CuCdGe3As5 (space group Cc) was studied in r2SCAN+rVV10, where its volume equals 23.0 Å³/atom.
Within r2SCAN+rVV10, rhombohedral Ge2AsSe2 (space group R3m, no. 160) is found to have a magnetic moment of 0.00 μB/atom.
Within r2SCAN meta-GGA, orthorhombic Ir2Te3 (space group Pbcn, no. 60) is found to have a shear modulus of 72 GPa and a Young's modulus of 184 GPa.
In experiments on Y2Si2O7 (C2/m), the thermal conductivity is 5.4 W/(m K) (295 K). thortveitite-type Y2Si2O7 (temperature: 300) was studied in r2SCAN meta-GGA, where its lattice thermal conductivity along c at 300 K by the Boltzmann equation in r2SCAN equals 8.87 W/(m K) and its ratio of the lattice thermal conductivity to the linear expansion at 300 K in r2SCAN equals 5.14 MW/m.
CaLu2O4 (space group Fd-3m) (temperature: 300, mass of: Ca, mass: 112.0) was studied in Boltzmann equation in PET-MAD, on a structure that the potential relaxed and DFT didn't, with Ca's mass set to 112, where its mean lattice thermal conductivity at 300 K by the Boltzmann equation in a learned potential, with one element's mass changed equals 12.31 W/(m K), its lattice thermal conductivity in its best direction at 300 K by the Boltzmann equation in a learned potential, with one element's mass changed equals 12.31 W/(m K), its lattice thermal conductivity in its worst direction at 300 K by the Boltzmann equation in a learned potential, with one element's mass changed equals 12.31 W/(m K), its ratio of the best direction's lattice thermal conductivity to the worst's at 300 K by the Boltzmann equation in a learned potential, with one element's mass changed equals 1.00, its mean lattice thermal conductivity with one isotope of each element at 300 K by the Boltzmann equation in a learned potential, with one element's mass changed equals 12.42 W/(m K) and its mean width of the phonons, as a share of their frequency, at 300 K by the Boltzmann equation in a learned potential, with one element's mass changed equals 1.74 %.
Within r2SCAN+U, monoclinic MoO(OH) (space group P2_1/m, no. 11) is found to have a formation energy of -1.63 eV/atom.
Within r2SCAN+U, monoclinic Mn2FeO3 (space group C2/m, no. 12) is found to have a shear modulus of 66 GPa and a Young's modulus of 174 GPa.
Within QSGW, OsSi2 (space group Cmce) is found to have a least direct gap by QSGW of 1.58 eV.
As measured, ZnGeN2 (Pna21) has a band gap of 3.2 eV (powder, diffuse reflectance at room temperature). orthorhombic ZnGeN2 (space group Pmc2_1, no. 26) was studied in HISS, where its computed band gap by HISS equals 3.59 eV and its computed excess of the least direct gap over the band gap by HISS equals 0.00 eV.
LiMg2AlS4 (space group I-42m) (temperature: 300) was studied in Boltzmann equation in PET-MAD, on a structure that the potential relaxed and DFT didn't, where its mean lattice thermal conductivity at 300 K by the Boltzmann equation in a learned potential equals 19.23 W/(m K), its lattice thermal conductivity in its best direction at 300 K by the Boltzmann equation in a learned potential equals 21.47 W/(m K), its lattice thermal conductivity in its worst direction at 300 K by the Boltzmann equation in a learned potential equals 18.11 W/(m K), its ratio of the best direction's lattice thermal conductivity to the worst's at 300 K by the Boltzmann equation in a learned potential equals 1.19, its mean lattice thermal conductivity with one isotope of each element at 300 K by the Boltzmann equation in a learned potential equals 19.67 W/(m K) and its mean width of the phonons, as a share of their frequency, at 300 K by the Boltzmann equation in a learned potential equals 0.78 %.
Measurements on InS (Pnnm) find a band gap of 1.9 eV (single crystal, 300 K, optical measurements). Measurements on InS (orthorhombic, Pnnm) find a smallest direct gap of 2.58 eV (single crystal, 10 K, optical absorption). hexagonal InS (space group P6_3/mmc, no. 194) was studied in HSE06 hybrid DFT, where its computed least direct gap equals 1.70 eV and its computed band gap with spin-orbit coupling equals 1.70 eV.
Within r2SCAN meta-GGA, triclinic Hg2WO5 (space group P1, no. 1) is found to have a volume of 19.2 Å³/atom.